{"compound": "Zr5Ge3", "space_group": "P63/mcm", "system": "-1% (0001) biaxial strain", "method": "r2SCAN meta-GGA", "DOS within ~0.4 eV of EF [states/eV per atom]": 0.498, "E_strain [meV atom⁻¹]": 4.250, "mean in-plane normal stress in the tension-positive convention [GPa]": -3.409}
{"compound": "Sn4C2TeSe", "space_group": "P-6m2", "system": "P = 6 GPa", "method": "r2SCAN meta-GGA", "calculated bandgap energy [eV]": 0.0}
{"compound": "C4H6N4O4", "space_group": "R-3", "system": "P = 6 GPa", "measured": "C4H6N4O4 (R-3) at ambient pressure: volume 9.41 Å³/atom (293 K, diffraction)", "method": "MACE-MPA-0+D3(BJ) (machine-learned potential)", "volume per atom [A^3/atom]": 8}
{"compound": "HoSb2O4Cl", "space_group": "P4/mmm", "method": "DFT (PBEsol)", "maximum site-projected spin moment [μ_B]": 3.820}
{"compound": "InGa4As3Bi2", "space_group": "R3m", "system": "lattice fixed to that of InGa4As3Sb2", "method": "r2SCAN meta-GGA", "average nearest-neighbor distance [Å]": 2.525, "average nearest-neighbor distance at the 4-coordinate Bi site [Å]": 2.649}
{"compound": "Hf3NbN", "space_group": "Pm-3m", "method": "PBEsol+DMFT", "calculated bandgap energy [eV]": 0.0}
{"compound": "YFeO3", "space_group": "P4mm", "method": "MACE-MPA-0 (machine-learned potential)", "remark": "not the ground state", "structural energy difference relative to the R-3c form [meV atom⁻¹]": 127.8}
{"compound": "FeSi", "space_group": "Pm-3m", "system": "+1.5% (111) biaxial strain", "method": "HSE06 hybrid DFT", "volume per atom [A^3/atom]": 10}
{"compound": "YGaPbSi", "space_group": "P4/mmm", "method": "HSE06 hybrid DFT", "calculated bandgap energy [eV]": 0.0}
{"compound": "LuHI2", "space_group": "P63/mmc", "system": "under uniaxial strain of +1.6% in the [11-20] direction", "method": "HSE06+D3", "remark": "doubtful: the cell may not be fully relaxed", "volume per atom [A^3/atom]": 26}
{"compound": "Ta3WTi2C6", "space_group": "P-3m1", "method": "r2SCAN meta-GGA", "formation enthalpy [eV per atom]": -0.7}
{"compound": "NaHSe", "space_group": "P4mm", "method": "RPA@r2SCAN", "remark": "doubtful: it includes the strain energy of another functional's geometry", "structural energy difference relative to the P4/nmm form [meV atom⁻¹]": 51.79}